Simulation summary

According to mBEEF, HfTiCN (space group I-4m2) has an E_f of -1.44 eV atom⁻¹. At the HSE12s level, Hg7S2Se3Te2 (space group R3m) shows a volume per atom of 30.0 Å³/atom. According to HSE06, ordered Cd₀.₂₅Hg₀.₂₅Zn₀.₅Te (space group P-4m2) has a cell parameter a of 4.483 Å, a c lattice constant of 12.76 Å, a calculated density of 6.179 g/cm3 and an average nearest-neighbor distance of 2.717 Å. According to HLE16, Ba3P2S8 (space group R-3m) has an average high-frequency dielectric constant of 4.307, a n∞ (orientational average) of 2.075 and a Δn (ne − no) of -0.080. At the PET-OMat-S (machine-learned potential) level, the hafnium tantalum tungsten silicide Hf₄TaW₃Si₄ (space group I-42m) shows a GH of 57.42 GPa, a Hill-averaged Young's modulus of 156.3 GPa, a highest Γ-point phonon frequency of the simulation cell of 367.0 cm⁻¹, a νH of 0.361, a speed of sound (longitudinal, polycrystalline) of 4.593 km/s and an aggregate shear-wave velocity VS of 2.144 km/s. At the r²SCANh level, the rubidium cadmium oxide Rb₂CdO₂ (space group Ibam) shows a volume per atom of 21.1 Å³/atom. According to LDA, SrGa2Se4 (space group I422) has an electron effective mass m* of 0.33 m_0. According to LAK, InGaAlSbP4 (space group Pm) has an average DOS within approximately ±0.4 eV of the Fermi level of 0.104 states/eV per atom. At the PBEsol level, AlCu₂BSe₄ (space group I-4) shows a softest optical mode frequency at q = 0 (negative if unstable) of 65.67 cm⁻¹, an average high-frequency dielectric constant of 9.118 and a n∞ (orientational average) of 3.020. According to PET-OMAD-S (machine-learned potential), Al₂B₄N₅As (space group R3) has a C44 of 79.12 GPa, a νH of 0.250, a speed of sound (longitudinal, polycrystalline) of 9.902 km/s, an aggregate shear-wave velocity VS of 5.715 km/s and a θD from the mean sound velocity of 905.9 K. At the PET-MAD-S 1.6 (machine-learned potential) level, ordered Sn₀.₀₆₂₅Ge₀.₇₅Si₀.₁₈₇₅ (space group P3m1) ((0001)-plane biaxial strain: +3%) (remark: without LO-TO splitting) shows a maximum zone-center phonon frequency (no LO-TO splitting) of 389 cm⁻¹. According to PBEsol, Ag3Cd2BiO6 (space group C2/m) (-3% biaxial strain in the (010) plane) has an average DOS within approximately ±0.4 eV of the Fermi level of 0.224 states/eV per atom, an elastic strain energy of 18.20 meV atom⁻¹ and an average of the two in-plane principal stresses (tension taken as positive) of -6.311 GPa. At the r²SCAN+D3(BJ) level, ordered Mg₀.₅Cd₀.₅Sc₄Zr (space group I4/mmm) ((110)-plane biaxial strain: +1.6%) shows a volume per atom of 23.7 Å³/atom. According to B3LYP, zircon-type CrCaO₄ (at a pressure of 2.5 GPa) has a calculated minimum direct energy gap of 3.875 eV. According to HSEsol, RuCoPbO6 (space group P312) (at 4 GPa) has a volume per atom of 10.5 Å³/atom. According to r2SCAN, the magnesium scandium niobium oxide Mg₂ScNbO₆ (space group C2/m) (remark: doubtful: two programs disagree under PBEsol) has a softest optical mode frequency at q = 0 (negative if unstable) of -46.54 cm⁻¹. In the lab, unstrained BeS (cubic, F-43m) shows a density of 2.36 g/cm³ (298 K). According to r2SCAN, wurtzite BeS ((11-20)-plane biaxial strain: -1.5%) has a cell parameter a of 3.405 Å, a c lattice constant of 5.581 Å, a calculated density of 2.407 g/cm3, an average nearest-neighbor distance of 2.087 Å, a shortest Be–neighbor distance in the first coordination shell of 2.087 Å and a largest Be–ligand distance in the first coordination shell of 2.102 Å. According to DD-r²SCANH, Al₂NaS₃I (space group Cm) ((001)-plane biaxial strain: -0.75%) has a calculated Eg of 4.56 eV. At the MACE-MPA-0 (machine-learned potential) level, the potassium silver zinc oxide KAgZn₃O₄ (space group Cm) shows a bulk modulus B of 74 GPa. Measurements on Si2N2O (Cmc21) find a formation enthalpy of -888 kJ/mol (powder, 298.15 K, Knudsen-cell mass spectrometry). According to MS1, sinoite (Si₂N₂O) has an E_f of -1.69 eV atom⁻¹. At the M05 level, the strontium calcium oxide SrCa₅O₆ (space group C2/m) shows a calculated Eg of 6.42 eV. According to LDA, Au (space group Im-3m) has an average DOS within approximately ±0.4 eV of the Fermi level of 0.272 states/eV per atom. At the PBEsol level, ordered In₀.₅Ga₁.₅AsBi (space group Amm2) shows a θD from the mean sound velocity of 206.1 K. At the B1WC level, the silver tin lead bromide Ag₂SnPbBr₆ (space group Cm) ((001)-plane biaxial strain: +1%) shows a calculated Eg of 3.55 eV.